Formula  Method  Atomic volume [Å3/atom]  observed
NaCl-type mercuric telluride  SevenNet-l3i5 (machine-learned potential)  29  HgTe (F-43m): volume 33.50 Å³/atom (diffraction)